With PET-OMat-S (machine-learned potential), we obtain for Pb4ZnSe2Te3 (space group I4mm) a ΔHf of -0.4 eV atom⁻¹.
With EAM (force field), we obtain for Co2TiCu2 (space group R-3m) an arithmetic mean of the Voigt and Reuss shear moduli of 38.23 GPa, a VRH-averaged elastic modulus E of 104.4 GPa, an elastic constant C11 of 185.9 GPa, an elastic constant C12 of 92.96 GPa, an elastic constant C13 of 90.25 GPa and an elastic constant C33 of 250.2 GPa.
With vdW-DF-C09, we obtain for cubic SrTiO3 (space group Pm-3m) (remark: doubtful) a hole conductivity effective mass (directional harmonic mean) of 1.108 mₑ.
Calculations on Ru3Co2 (space group I4/mmm) (-2.4% uniaxial strain along [001]) with PBEsol+DMFT yield a highest long-lived on-site d-electron moment in the paramagnetic (PM) phase of 0.614 Bohr magnetons, a largest equal-time local magnetic moment of any d shell of 1.588 Bohr magnetons and a mass enhancement m*/m of 1.763.
With DFT-LDA, we obtain for Sc3Cu2Li intermetallic (space group P4/mmm) a mean atomic volume of 17 Å³/atom.
With r2SCAN meta-GGA, we obtain for Pd3Bi2Se2 (palladium bismuth selenide) (space group C2/m) a cell parameter a of 11.91 Å, a b-axis length of 8.529 Å, a c lattice constant of 8.485 Å, a density of 9.501 g/cm³, a mean distance to the closest neighbouring atom of 2.573 Å and an interaxial angle β in the conventional cell of 133.4 degrees. In the lab, it shows a = 11.74, b = 8.434, c = 8.416 Å (monoclinic parkerite-type, single crystal, 296 K, single-crystal XRD, on the paper's own axes).
Calculations on PdRhLa2B2N2 (space group P-4m2) with HSE06 hybrid DFT yield a mean density of states in a window of roughly ±0.4 eV centred on EF of 0.240 states/eV per atom.
With PET-OMat-S+D3(BJ) (machine-learned potential), we obtain for Cd3Hg2ZnTe6 (cadmium mercury zinc telluride) (space group P3m1) (+2.4% biaxial (0001) strain at constant perpendicular cell length) an E_strained − E_unstrained of 10.44 meV atom⁻¹ and an average of the two in-plane principal stresses (tension taken as positive) of 1.965 GPa.
Calculations on BaAg2Si (space group R3m) with MACE-MPA-0 (machine-learned potential) yield a bulk modulus B of 41 GPa.
With DFT (PBEsol), we obtain for Ga2In5As2Sb5 (space group R3m) (pressurized to 2 GPa) a mean density of states in a window of roughly ±0.4 eV centred on EF of 0.061 states/eV per atom.
Calculations on Zr2CoSb (zirconium cobalt antimonide) (space group P2_1/m) with HSE06 hybrid DFT yield a ΔHf of -0.5 eV atom⁻¹.
Calculations on WTiS3Se (space group P3m1) with rVV10 yield a bulk modulus B of 52 GPa.